Computed values

MoWHfTa (F-43m) by MS2 → volume 17.0 Å³/atom
BiAl2SbTe4 (P2/m), 2 GPa by TM → volume 25.8 Å³/atom
Ge4SSeTe2 (R3m), at 4.5 GPa by MS2 → volume 21.7 Å³/atom
Cd4MgSSe4 (Imm2) by GGA-PBEsol → volume 27.0 Å³/atom
Co3Ge (Pm-3m) by HSE12s → volume 12.8 Å³/atom
Ba2IrNi (R3m) by rVV10 → volume 34.0 Å³/atom
In2AuBi3 (Cm) by MS1 → volume 27.8 Å³/atom
Ir (Cmcm) by HSE → volume 14.0 Å³/atom; vs observed: Ir (Fm-3m): volume 14.15 Å³/atom (diffraction)
Al2InBP4 (R3m) by GFN1-xTB (tight binding) → volume 20.4 Å³/atom
In2AlCo4Ge (Pmmm), biaxially strained by +3% in the (001) plane by CHGNet 0.3.0 (machine-learned potential) → volume 14.0 Å³/atom
PbCl2 (P21/m) by AM05 → volume 29.5 Å³/atom; vs observed: PbCl2 (Pnma): volume 25.91 Å³/atom (diffraction)
GaInPSb (I212121) by GGA-PBEsol → volume 26.7 Å³/atom
Pt2FeMg (P4/mmm), biaxially strained by +1% in the (001) plane by GGA-PBEsol → volume 14.5 Å³/atom
RuPtRhAl3 (Amm2) by GGA-PBEsol → volume 14.0 Å³/atom
CuCd2Ti6 (Fmmm), ε_[010] = +1.5%, uniaxial by PET-MAD-S 1.6 (machine-learned potential) → volume 17.2 Å³/atom
RbCsSbF5 (Amm2), biaxially strained by +1.6% in the (100) plane by PET-MAD-S 1.6+D3(BJ) (machine-learned potential) → volume 20.0 Å³/atom
Ir2MnGa (P4/mmm) by mBEEF → volume 13.5 Å³/atom
Cu4SnMg (F-43m) by GGA-PBEsol → volume 14.1 Å³/atom
ZrHf3S8 (P2/m) by PET-OMat-S (machine-learned potential) → volume 22.4 Å³/atom
VAu3Cu2 (P4/mmm) by HISS+SOC (remark: not the ground state; doubtful) → volume 14.9 Å³/atom
TiTa2Nb3C3 (R3) by r²SCAN → volume 13.8 Å³/atom
Zn4BeS4Se (R3m) by GGA-PBEsol → volume 18.8 Å³/atom
SnTi2Sr2O8 (C2/m) by r²SCAN → volume 13.9 Å³/atom
ScGaK2O4 (P2/m) by HISS+SOC → volume 12.7 Å³/atom